{"compound": "TiSi3O8", "space_group": "C2/m, #12", "system": "neutral O-site vacancy (VO) (site 3 of 3), supercell of 36 atoms", "method": "HSE06", "calculated widest gap near the Fermi level [eV]": 3.276, "calculated gap between filled and empty levels [eV]": 0.234}
{"compound": "ordered AlAs0.8Sb0.2", "space_group": "R3m, #160", "method": "PBEsol", "calculated widest gap near the Fermi level [eV]": 0.510, "calculated gap between filled and empty levels [eV]": 0.510}
{"compound": "Ge3N4", "space_group": "I-43d, #220", "system": "neutral N-site vacancy (VN), supercell of 28 atoms", "method": "PBE0", "calculated widest gap near the Fermi level [eV]": 1.957, "calculated gap between filled and empty levels [eV]": 0.000}
{"compound": "ordered InP0.4As0.6", "space_group": "Cm, #8", "experimental value": "InP0.4As0.6 (alloy, F-43m): band gap = 0.79 eV (film, 77 K, photoluminescence)", "method": "HSE03", "calculated widest gap near the Fermi level [eV]": 0.321, "calculated gap between filled and empty levels [eV]": 0.321}